[PW91] InV3O6 [R3], on the lattice of V3GaO6: largest single-site spin moment (m_max) = 1.309 Bohr magnetons
[PBE] Cs2Cd2Cl3I3 [P-4m2]: harmonic average of the effective mass of holes over crystal directions = 0.617 m0
[r²SCAN] GeScSbSe4 [I-4m2], +1.2% uniaxial strain along [001]: E_strain = 1.289 meV per atom, uniaxial stress (tension positive) = 1.353 GPa
[PBEsol] GaIn5PAs5 [Cm]: unit-cell edge length a = 15.69 Å, b = 4.223 Å, lattice constant c = 10.08 Å, density = 5.424 g cm⁻³, mean nearest-neighbour distance = 2.551 Å, conventional-cell β = 105.7 °
[r²SCAN] ordered PbGe0.5Si2.5 [Cm], -2% uniaxial strain along [010]: DOS within ~0.2 eV of E_F = 0.068 states/eV per atom, E_strain = 3.602 meV per atom, uniaxial stress (tension positive) = -2.292 GPa
[MACE-MPA-0 (machine-learned potential)] Ni2HfSrSb2 [R3m]: elastic stiffness coefficient c44 = 38.62 GPa
[PBEsol] Ni6WTa [P-6m2], -1.6% biaxial strain in the (0001) plane: DOS within ~0.2 eV of E_F = 0.508 states/eV per atom, E_strain = 10.27 meV per atom, average in-plane stress (tensile positive) = -9.169 GPa
[PBEsol] PbPd2Y2 [P4/mbm]: mean atomic volume = 21.8 Å3/atom; vs expt.: volume = 21.95 Å³/atom (diffraction)